Simulation summary

Q: What does DFT-PBEsol give for ZrCd in P4/nmm?
A: The average volume per atom is 21.1 Å³/atom.

Task: estimate the DFT-PBEsol result for Fe4N in R-3m.
Answer: average volume per atom 9.7 Å³/atom
In the lab, Fe4N (P-43m) shows a volume of 10.89 Å³/atom (diffraction).

Q: What does PBE+U give for Cs2Mn3GeF12 in R-3m?
A: The average volume per atom is 17.9 Å³/atom.

Q: What does DFT-r2SCAN give for trigonal K2GeF6?
A: The average volume per atom is 13.9 Å³/atom.
Experimentally, K2GeF6 (P-3m1) has a volume of 14.13 Å³/atom (diffraction).

Task: estimate the Stillinger-Weber (force field) result for CdHgSeTe in P3m1.
Answer: average volume per atom 30.9 Å³/atom

Task: estimate the DFT-PBE result for Nb2Mo2CN3 in P2/m (uniaxially strained by +2% along [010]).
Answer: average volume per atom 10.6 Å³/atom

Task: estimate the DFT-PBEsol result for HfZrN2 in P4/mmm (+2% equibiaxial strain in (100)).
Answer: average volume per atom 11.9 Å³/atom

Task: estimate the DFT-PBE result for Ag5InSn2 in Pmm2 (+0.8% equibiaxial strain in (010)).
Answer: average volume per atom 20.8 Å³/atom

Task: estimate the MACE-MPA-0+D3(BJ) (machine-learned potential) result for Y2Sc3N5 in C2/m (-0.75% equibiaxial strain in (001)).
Answer: average volume per atom 12.5 Å³/atom

Task: estimate the optB88-vdW result for Pb2Si4C3Ge3 in P3m1.
Answer: average volume per atom 17.9 Å³/atom

Q: What does DFT-PBE give for TaWCN in Pmm2?
A: The average volume per atom is 10.8 Å³/atom.

Q: What does GFN1-xTB (tight binding) give for Ge7Si in P3m1?
A: The average volume per atom is 24.0 Å³/atom.

Q: What does PBE+D3(BJ) give for WMoSe4 in P-6m2 (+3% equibiaxial strain in (0001))?
A: The average volume per atom is 20.7 Å³/atom.

Q: What does LCBOP (force field) give for C in Fd-3m (-3% uniaxial strain along [001])?
A: The average volume per atom is 5.5 Å³/atom.
In experiments on unstrained C (Fd-3m), the volume is 5.67 Å³/atom (313 K, diffraction).

Q: What does EAM (force field) give for dhcp Co?
A: The average volume per atom is 11.2 Å³/atom.
When Co (Fm-3m) is measured, the volume is 11.13 Å³/atom (diffraction).

Task: estimate the DFT-PBE result for HfW3S4O4 in Cmmm (+0.75% equibiaxial strain in (001)).
Answer: average volume per atom 15.4 Å³/atom

Q: What does DFT-r2SCAN give for Ba2LaRuO6 in R-3?
A: The average volume per atom is 15.7 Å³/atom.
When Ba2LaRuO6 (P-1) is measured, the volume is 15.59 Å³/atom (diffraction).

Q: What does DFT-r2SCAN give for Zn2SSe in Pmn21 (-0.8% equibiaxial strain in (010))?
A: The average volume per atom is 20.9 Å³/atom.

Q: What does DFT-PBEsol give for BiFeO3 in R3c (+1.5% equibiaxial strain in (0001)) (remark: not the ground state)?
A: The average volume per atom is 11.7 Å³/atom.
Experiment gives unstrained BiFeO3 (R3c) a volume of 12.36 Å³/atom (296 K, diffraction).

Task: estimate the DFT-r2SCAN result for wurtzite InSb.
Answer: average volume per atom 35.2 Å³/atom
Experiment gives InSb (F-43m) a volume of 33.98 Å³/atom (diffraction).

Task: estimate the TPSS result for Li2AgSn in F-43m (at 5 GPa).
Answer: average volume per atom 15.9 Å³/atom
When Li2AgSn (F-43m) at ambient pressure is measured, the volume is 17.58 Å³/atom (diffraction).

Q: What does BLYP give for La2PtZn in P4/mmm?
A: The average volume per atom is 26.9 Å³/atom.

Task: estimate the SevenNet-0 (machine-learned potential) result for La3Ti2N3O4 in I-4m2.
Answer: average volume per atom 13.5 Å³/atom

Q: What does DFT-r2SCAN give for InMgBiH6 in P3m1?
A: The average volume per atom is 15.2 Å³/atom.